FeTiO3 (iron titanium trioxide) [#15]
functional: r2SCAN+U
average volume per atom: 11 Å³ per atom
experiment: FeTiO3 (R-3): volume 10.53 Å³/atom (diffraction)

thallium indium sulfide-III
functional: PBE
ΔHf: -0.5 eV atom⁻¹

Co6Mn2H [#225]
functional: r²SCAN
average volume per atom: 11 Å³ per atom

KPF6 [P4/nmm]
functional: r2SCAN+rVV10
ΔHf: -3.0 eV atom⁻¹
experiment: KPF6 (phase not stated): formation enthalpy -2350.6 kJ/mol

PbLiF3 [#161]
functional: r2SCAN+rVV10
net magnetic moment μ: 0.0 μ_B/atom

FeO (iron monoxide) [#15]
functional: r2SCAN+U
ΔHf: -1.4 eV atom⁻¹
experiment: FeO (NaCl type, Fm-3m): formation enthalpy -266 kJ/mol

Mn2Bi3 [Ibam]
functional: r²SCAN
ΔHf: 0.1 eV atom⁻¹

BiAl4Se5 [Amm2]
functional: r2SCAN+rVV10
density: 4.51 g/cm³
ΔE vs. competing phases: 19 meV atom⁻¹
cohesive energy: 3.91 eV atom⁻¹

Rb8O2Br6 [#139], start: HSE06
functional: derived from G0W0 from HSE06
G₀W₀ quasiparticle gap opening relative to HSE06: 1.65 eV

Ru4Cu3O12 [#204]
functional: r²SCAN
density: 6.61 g/cm³
cohesive energy: 4.75 eV atom⁻¹
D(EF): 0.251 per eV per atom

fluorite-type PtAl2 [Fm-3m]
functional: r²SCAN
density: 8.04 g/cm³
cohesive energy: 5.25 eV atom⁻¹
D(EF): 0.38 per eV per atom
experiment: density 7.963 g/cm³ (X-ray)

Fe2As (diiron arsenide) [#189]
functional: PBE
net magnetic moment μ: 1.0 μ_B/atom

Sr3Bi2Fe2O9 [Imm2]
functional: r2SCAN+rVV10
average volume per atom: 15 Å³ per atom

AuTb2Ge6 [#38]
functional: PBEsol
average volume per atom: 20 Å³ per atom

BeSrLi5N3 [#12]
functional: r²SCAN
average volume per atom: 11 Å³ per atom

Zn4NaAs3 [#166]
functional: r²SCAN
ΔHf: -0.4 eV atom⁻¹

CrLiSiO4 [#63], element: Li
functional: r2SCAN+U
mean binding energy of lithium in the compound: 4.29 eV atom⁻¹
mean deinsertion voltage from the starting composition to the Li-free host: 4.29 V
Li-induced volumetric strain with respect to the empty framework: 7.5 %
energy above competing phases after complete Li removal: 177 meV atom⁻¹
mean Li extraction potential from full to zero Li content: 4.29 V

RbSr2Br5 [I4/mcm]
functional: r2SCAN+rVV10
average volume per atom: 32 Å³ per atom

CoHoBS [#129]
functional: PBE
average volume per atom: 15 Å³ per atom

CePbBa2O6 [#87]
functional: r²SCAN
net magnetic moment μ: 0.0 μ_B/atom

beta-manganese(IV) oxide [#136]
functional: r2SCAN+U
largest local moment: 2.52 Bohr magnetons
saturation magnetic polarisation Js: 0.00 T
E(lowest non-FM order) − E(FM): -31.2 meV per magnetic atom
experiment: ordered moment 2.34 μB (rutile, for Mn, neutron scattering)

VGaFe2O6 [#146]
functional: r2SCAN+U
net magnetic moment μ: 0.8 μ_B/atom

Mg3TeS2 [#136]
functional: r²SCAN
density: 2.71 g/cm³
ΔE vs. competing phases: 68 meV atom⁻¹
cohesive energy: 3.62 eV atom⁻¹

Al3BN4 [#6]
functional: HSE06
theoretical minimum direct band gap: 5.66 eV

InCa3N3 [#176]
functional: the RPA on the volume (on PBEsol's orbitals)
V_RPA: 17.35 Å³ per atom

Eu2ZnH4Br2 [C2/c]
functional: r²SCAN
net magnetic moment μ: 1.6 μ_B/atom

SrO2 [Pa-3]
functional: HSE06
theoretical minimum direct band gap: 5.25 eV
density: 4.17 g/cm³
ΔE vs. competing phases: 83 meV atom⁻¹
experiment: SrO2 (I4/mmm): density 4.78 g/cm³

V2NaO4 [#40]
functional: r2SCAN+U
largest local moment: 1.12 Bohr magnetons
saturation magnetic polarisation Js: 0.00 T
E(lowest non-FM order) − E(FM): -37 meV per magnetic atom

Mn3Ca2Sb2O12 [#148]
functional: r²SCAN
density: 5.14 g/cm³
ΔE vs. competing phases: 64 meV atom⁻¹
cohesive energy: 4.96 eV atom⁻¹

YN (yttrium(III) nitride) [#63]
functional: PBE
ΔHf: -1.4 eV atom⁻¹
experiment: YN (fcc, Fm-3m): formation enthalpy -71.5 kcal/mol (298 K)

GdRu3C [Pm-3m]
functional: r²SCAN
density: 10.98 g/cm³
cohesive energy: 6.28 eV atom⁻¹
D(EF): 0.49 per eV per atom

NiK2P2 [#63]
functional: r2SCANh
theoretical minimum direct band gap: 1.53 eV
density: 2.71 g/cm³